DFT results

When Ge2O3 (P21/c) is calculated with r²SCAN (remark: without LO-TO splitting), the top zone-centre optical mode is 697 cm⁻¹.
We ran PET-OMat-S (machine-learned potential) on Ta₂MoWC₃ (tantalum molybdenum tungsten carbide) (R3m) (remark: without LO-TO splitting) and found that its top zone-centre optical mode is 656 cm⁻¹.
As measured, unstrained WS2 (P63/mmc) has a highest zone-centre phonon of 438.3 cm⁻¹ (powder, 300 K, infrared reflectance). We ran LDA on 3R-tungsten(IV) sulfide (R3m) (+1.2% shear deformation between [11-20] and [1-100]) (remark: without LO-TO splitting) and found that its top zone-centre optical mode is 436 cm⁻¹.
We ran MACE-MPA-0 (machine-learned potential) on intermetallic MgZn₄ (I4/m) (remark: without LO-TO splitting) and found that its top zone-centre optical mode is 215 cm⁻¹.
When La₂Pd₂PBiO₂ (P4mm) (at 2.5 GPa) is calculated with PET-OMAD-S (machine-learned potential) (remark: without LO-TO splitting), the top zone-centre optical mode is 350 cm⁻¹.
Experiment gives unstrained NbS2 (3-layer polytype, R3m) a highest zone-centre phonon of 450 cm⁻¹ (Raman spectroscopy). We ran GFN1-xTB (tight binding) on 2H-NbS2 (P63/mmc) (+2.4% biaxial strain in the (0001) plane, other dimensions held) (remark: doubtful: it relaxed to a cell whose proportions differ from the given one's by over 8%; without LO-TO splitting) and found that its top zone-centre optical mode is 319 cm⁻¹.
When Na3ReO4 (I-42m) is calculated with r2SCAN+D3(BJ) (remark: without LO-TO splitting), the top zone-centre optical mode is 877 cm⁻¹.
When Ba₂Zn₄AlGaCd₂ (Amm2) is calculated with GGA-PBEsol (remark: without LO-TO splitting), the top zone-centre optical mode is 224 cm⁻¹.
We ran r2SCAN+D4 on LiCd₂GaS₄ (lithium cadmium gallium sulfide) (I-42m) (remark: without LO-TO splitting) and found that its top zone-centre optical mode is 350 cm⁻¹.
When In₄GaAs₂Sb₃ (R3m) is calculated with GGA-PBEsol (remark: without LO-TO splitting), the top zone-centre optical mode is 208 cm⁻¹.
We ran GGA-PBEsol on chalcopyrite GaAlN₂ (-1.5% (001) biaxial strain) (remark: without LO-TO splitting) and found that its top zone-centre optical mode is 727 cm⁻¹.
We ran r²SCAN on TaPt6Al (P4/mmm) (remark: without LO-TO splitting) and found that its top zone-centre optical mode is 234 cm⁻¹.
We ran r²SCAN on BaPdAlSi₂ (barium palladium aluminum silicide) (I4mm) (remark: without LO-TO splitting) and found that its top zone-centre optical mode is 302 cm⁻¹.
When chalcopyrite copper indium ditelluride (under uniaxial strain of -2% in the [100] direction) is calculated with r²SCAN (remark: without LO-TO splitting), the top zone-centre optical mode is 173 cm⁻¹.
We ran r²SCAN on Sn₃MnO (tin manganese oxide) (Pm-3m) (remark: without LO-TO splitting) and found that its top zone-centre optical mode is 100 cm⁻¹.
When ScGaAl₃N₅ (scandium gallium aluminum nitride) (Imm2) is calculated with PET-OMat-S (machine-learned potential) (remark: without LO-TO splitting), the top zone-centre optical mode is 780 cm⁻¹.
When TiAs (titanium monoarsenide) (P-6m2) ((0001) biaxial strain, ε_∥ = -3%, ε_⊥ = 0) is calculated with r²SCAN (remark: without LO-TO splitting), the top zone-centre optical mode is 291 cm⁻¹.
We ran r²SCAN on W2Pt3 (I4/mmm) (on the lattice of Cr2Pt3) (remark: doubtful: it relaxed to a cell whose proportions differ from the given one's by over 8%; without LO-TO splitting) and found that its top zone-centre optical mode is 210 cm⁻¹.
When Pb₃SnS₄ (lead tin sulfide) (R-3m) ((0001) biaxial strain, ε_∥ = +2.4%, ε_⊥ = 0) is calculated with GGA-PBEsol (remark: without LO-TO splitting), the top zone-centre optical mode is 220 cm⁻¹.
We ran r²SCAN on stannite AZTS (+1% (001) biaxial strain) (remark: without LO-TO splitting) and found that its top zone-centre optical mode is 332 cm⁻¹.
When V₂PdAgS₄ (vanadium palladium silver sulfide) (P-3m1) is calculated with PET-MAD-S 1.6 (machine-learned potential) (remark: without LO-TO splitting), the top zone-centre optical mode is 480 cm⁻¹.
When intermetallic VZn₇ (Fm-3m) is calculated with PET-OMat-S (machine-learned potential) (remark: without LO-TO splitting), the top zone-centre optical mode is 228 cm⁻¹.
When LN-type zinc metatitanate is calculated with r²SCAN (remark: without LO-TO splitting), the top zone-centre optical mode is 783 cm⁻¹.
When ZrCoNiZn (F-43m) (-0.5% uniaxial strain along [111]) is calculated with r²SCAN (remark: without LO-TO splitting), the top zone-centre optical mode is 237 cm⁻¹.
When GaAl₂BN₄ (Pm) is calculated with HSE06 (remark: without LO-TO splitting), the top zone-centre optical mode is 920 cm⁻¹.
When CsMgAgS2 (Cmme) (+1.5% biaxial strain in the (010) plane) is calculated with r²SCAN (remark: without LO-TO splitting), the top zone-centre optical mode is 380 cm⁻¹.
When BaSr₂NiO₄ (barium strontium nickel oxide) (C2/c) is calculated with MACE-MPA-0+D3(BJ) (machine-learned potential) (remark: without LO-TO splitting), the top zone-centre optical mode is 523 cm⁻¹.
We ran SevenNet-0 (machine-learned potential) on CoNiCuAl3 (P3m1) (remark: without LO-TO splitting) and found that its top zone-centre optical mode is 277 cm⁻¹.
When černýite (copper cadmium tin sulphide) (under uniaxial strain of +1.2% in the [100] direction) is calculated with PET-MAD-S 1.6 (machine-learned potential) (remark: without LO-TO splitting), the top zone-centre optical mode is 329 cm⁻¹.
When C₂F₆S (P2₁/m) (at 1 GPa) is calculated with PET-MAD-S 1.6+D3(BJ) (machine-learned potential) (remark: without LO-TO splitting), the top zone-centre optical mode is 1793 cm⁻¹.
When Hf₂Sn₃S₁₀ (hafnium tin sulfide) (P-3m1) is calculated with optPBE-vdW (remark: without LO-TO splitting), the top zone-centre optical mode is 345 cm⁻¹.
When BeZnS₂ (beryllium zinc sulfide) (P-4m2) (+1.5% (001) biaxial strain) is calculated with GGA-PBEsol (remark: without LO-TO splitting), the top zone-centre optical mode is 553 cm⁻¹.